| Formula | Space group | System | Method | Result | measured |
|---|---|---|---|---|---|
| Ag2 Pd1 Sn4 | C2/m, monoclinic | - | r²SCAN | volume 22.4 Å³ per atom | - |
| MgAgAs-type ErNiSb | - | - | WC | density of states within about 0.2 eV of the Fermi level 2.569 states/eV per atom; mean Fermi velocity 0.503 10⁵ m/s; spin polarisation near the Fermi level -93.02 %; largest spin moment on one atom 2.666 μB | - |
| TaTi3Si4C8 | R3m | - | r²SCAN | volume 11.9 Å³ per atom | - |
| Pd1 Ru1 Sc2 | Fm-3m, cubic | using the Sc2RuNi cell parameters | rSCAN | density of states within about 0.2 eV of the Fermi level 0.336 states/eV per atom; mean Fermi velocity 5.266 10⁵ m/s | - |
| Hg2 S2 Se1 Zn1 | Cmc21, orthorhombic | - | PET-OMat-S (machine-learned potential) | shear modulus (Hill average) 19.06 GPa; Young's modulus (Hill average) 50.86 GPa; Poisson's ratio (Hill average) 0.334; longitudinal speed of sound in a polycrystal 3.414 km/s; transverse speed of sound in a polycrystal 1.704 km/s; elastic Debye temperature 192.9 K | - |
| In1 Pt1 Ti1 | P63/mmc, hexagonal | - | PET-MAD-S 1.6 (machine-learned potential) | formation energy -0.65 eV per atom | - |
| Mo1 S4 Sn1 | P2/m, monoclinic | - | SCAN | density of states within about 0.2 eV of the Fermi level 0.383 states/eV per atom | - |
| Ba3 Ni1 O4 | R-3c, rhombohedral | +0.5% (0001) biaxial strain | HSE | largest spin moment on one atom 1.478 μB | - |
| WHfS4 | Cmm2 | - | r2SCAN+D3(BJ) | density 6.790 g/cm³; mean distance to the nearest neighbour 2.442 Å; lattice constant a 3.310 Å; lattice constant b 12.43 Å; lattice constant c 5.831 Å; mean distance from the Hf site to its 6 nearest neighbours 2.522 Å | - |
| C8H22N2O20 | P-1, triclinic | - | DSH | calculated band gap 7.88 eV | optical gap = 4.01 eV |
| LaIrPd | Imma | - | PET-MAD-S 1.6 (machine-learned potential) | formation energy -0.73 eV per atom | - |
| H1 Ho1 S1 | P-6m2, hexagonal | - | GGA-PBEsol | formation energy -1.53 eV per atom | - |